Compound  Symmetry  experimental value  Theory  Remark  Result
Ba2Pt2Zn  #71  -  DFT-r2SCAN  -  EFG tensor eigenvalue Vzz for Ba 9.07 ×10²¹ V/m²; Ba-site field-gradient asymmetry parameter 0.95; magnitude of the Ba quadrupole coupling constant 51.7 MHz; highest nuclear quadrupole resonance frequency of barium 29.5 MHz; EFG tensor eigenvalue Vzz for Zn 9.18 ×10²¹ V/m²; Zn-site field-gradient asymmetry parameter 0.76
CaIn6Te10  #5  -  r2SCAN+rVV10  -  effective electron mass in the b direction 0.44 m_e; effective electron mass at 11° to the [101] direction 0.58 m_e; electron mass 23° off the c-axis 0.99 m_e
MgRhSi2  Cmcm  -  DFT-r2SCAN  -  unscreened plasma frequency 4.76 eV; rms Fermi velocity ⟨v_F²⟩^(1/2) 6.82 ×10⁵ m/s; ρ0λ product 15.8 ×10⁻¹⁶ Ω m²; minimum plasma frequency 3.86 eV; maximum plasma frequency 5.46 eV; ρλ along the most favorable axis 12.0 ×10⁻¹⁶ Ω m²
Ta2InC  #194  -  DFT-r2SCAN  -  ρ × λ (worst axis) 26.4 ×10⁻¹⁶ Ω m²
YCoNiB2  I-4m2  -  DFT-r2SCAN  -  CIE L* 73; a* (CIELAB colour) 5; CIELAB yellow-blue coordinate b* 0.00; chroma C* 5
Sr6Cr2RuO12  #2  -  r2SCAN+U  -  mean Sr Bader volume 16.1 Å3; mean Cr Bader volume 6.9 Å3; mean Ru Bader volume 9.4 Å3; mean O Bader volume 13.3 Å3
Rb3Ag2CoF9  C2/m  -  DFT-HSE06  -  computed energy band gap 0.13 eV
YTi3  #194  -  DFT-r2SCAN  -  V/N 21.0 Å^3/atom
LaRh2As2  #12  -  DFT-r2SCAN  -  EFG tensor eigenvalue Vzz for La 10.3 ×10²¹ V/m²; La-site field-gradient asymmetry parameter 0.43; magnitude of the La quadrupole coupling constant 51.1 MHz; highest nuclear quadrupole resonance frequency of lanthanum 10.7 MHz; EFG tensor eigenvalue Vzz for Rh 3.37 ×10²¹ V/m²; Rh-site field-gradient asymmetry parameter 0.88
LaCu2Ge2  #139  Debye temperature = 350 K (single crystal, calorimetric, low-temperature linear fit of C/T vs T^2)  DFT-r2SCAN  metallic, and in good metals electrons carry most of the heat  κe (Wiedemann–Franz, 300 K) 49 W/m-K; B/G ratio 1.80; longitudinal elastic wave velocity (vl) 4.85 km/s; transverse acoustic velocity 2.74 km/s; average speed of sound 3.04 km/s; T_Debye 345 K; minimum phonon thermal conductivity 0.83 W/m-K
Ba3AlN3  #176  -  r2SCAN shifted to the HSE06 gap  -  zero-frequency electronic refractive index 2.47; ε_inf 6.12; index of refraction at 589 nm 2.85; zero-frequency electronic birefringence Δn(0) 0.318; Δn at 589 nm 0.590; E_onset (direct absorption, α = 1/μm) 1.60 eV
Sc6CBi2  #225  -  DFT-r2SCAN  -  imaginary part of the interband dielectric function at 0.5 eV 69; imaginary part of the interband dielectric function at 0.75 eV 37; imaginary part of the interband dielectric function at 1 eV 21; imaginary part of the interband dielectric function at 1.25 eV 16; imaginary part of the interband dielectric function at 1.5 eV 13; imaginary part of the interband dielectric function at 2 eV 10